When Mg2Pb [Fm-3m] is calculated with MS2, the volume is 27 Å³ per atom. When it is measured, the volume is 26.62 Å³/atom (diffraction).

We ran r2SCAN meta-GGA on Zn8S5Se3 [P3m1] (+2% biaxial strain in the (0001) plane) and found that its hole effective mass (harmonic mean over directions) is 0.467 m₀, its strain-induced change in total energy is 7.144 meV/atom and its mean in-plane stress (negative in compression) is 2.781 GPa.